Simulation summary

CHGNet 0.3.0 (machine-learned potential) gives cubic TiF$_2$ (titanium difluoride) (Fm-3m) a V/N of 11.6 Å3/atom. Experiment gives it a volume of 11.42 Å³/atom (diffraction). PET-OMAD-S (machine-learned potential) gives B2 RuAl (Pm-3m) (at 5 GPa) a V/N of 12.9 Å3/atom. Measurements on RuAl (Pm-3m) at ambient pressure find a volume of 13.39 Å³/atom (diffraction). LAK gives B1 magnesium oxide (under an applied pressure of 4.5 GPa) a V/N of 9.0 Å3/atom. In experiments on MgO (Fm-3m) at ambient pressure, the volume is 9.34 Å³/atom (diffraction). PET-MAD-S 1.6 (machine-learned potential) predicts that rhombohedral perovskite lanthanum aluminate (under an applied pressure of 2 GPa) has a V/N of 10.7 Å3/atom. In experiments on LaAlO3 (R-3c) at ambient pressure, the volume is 10.85 Å³/atom (diffraction).